DFT results

GaBr2I (P-1), at 2 GPa; r2SCAN+D3(BJ) (remark: without LO-TO splitting); highest Γ-point phonon frequency: 320 cm^-1
CoGe2 (Cmce), -1.5% biaxial strain in the (100) plane; r²SCAN; a-axis length: 10.91 angstrom; unit-cell edge length b: 5.519 angstrom; length of lattice vector c: 5.522 angstrom; calculated density: 8.159 g/cm³; average nearest-neighbor distance: 2.431 angstrom; shortest Co–neighbor distance in the first coordination shell: 2.428 angstrom [experiment: unstrained CoGe2 (face-centered orthorhombic): density 7.5 g/cm³]
Cs2PdH4 (P4_2/mnm), +1.2% uniaxial strain along [001]; PBEsol; theoretical direct band gap: 2.980 eV
BaVNiP2 (I-4m2); PBEsol; DOS within ~0.2 eV of E_F: 0.452 states/eV per atom; spin polarisation of the electronic states near the Fermi level: 49.28 %; polycrystalline shear modulus in the Voigt-Reuss-Hill approximation: 47.56 GPa; VRH-averaged elastic modulus E: 119.6 GPa; elastic stiffness constant C11: 158.6 GPa; elastic stiffness constant C12: 53.51 GPa
ordered W0.75Mo0.25S0.75Se1.25 (P3m1), -1% biaxial strain in the (0001) plane; HSE06+D3(BJ); theoretical energy gap: 1.20 eV
hexagonal boron nitride; LDA; cell volume per atom: 8.6 A^3/atom [experiment: volume 9.04 Å³/atom (diffraction)]
TiAuIn (F-43m); r2SCAN0; theoretical direct band gap: 1.983 eV
RuIrNiAl3 (P4mm); r²SCAN; (ρλ)_c: 27.03 10⁻¹⁶ Ω m²
CdIn2GeSbAs3 (Cm); PBEsol; cell volume per atom: 28.0 A^3/atom
MgHfAs2 (C2/m); HSE06; DOS within ~0.4 eV of E_F: 0.115 states/eV per atom
ordered AlP0.8Sb0.2 (Imm2), on the lattice of Ga5P4Sb; LDA; theoretical energy gap: 0.43 eV
rock-salt strontium oxide, +0.8% biaxial strain in the (001) plane; rigid-ion Morse (force field); strain energy: 1.246 meV per atom; mean in-plane stress σ_∥ (positive = tensile): 1.433 GPa
ordered Sn1.5Si1.5Pb (P3m1), -0.5% biaxial strain in the (10-10) plane; rSCAN; theoretical energy gap: 0.00 eV
CsMg4Bi3 (P4/mmm); PBEsol (remark: doubtful); average ε_∞: 11.41; mean long-wavelength refractive index: 3.378
Pt2NiAl3 (R3m), +1% biaxial strain in the (11-20) plane; PBEsol; DOS within ~0.2 eV of E_F: 0.461 states/eV per atom; strain energy: 0.883 meV per atom; mean in-plane stress σ_∥ (positive = tensile): 0.903 GPa
ZnScSe2 (P4/mmm); PET-OMat-S (machine-learned potential); heat of formation: -1.02 eV per atom